According to r2SCAN+rVV10, Cl2Zr (P-1) has a volume of 23.6 Å³/atom. In experiments on Cl2Zr (R3m), the volume is 21.33 Å³/atom (diffraction).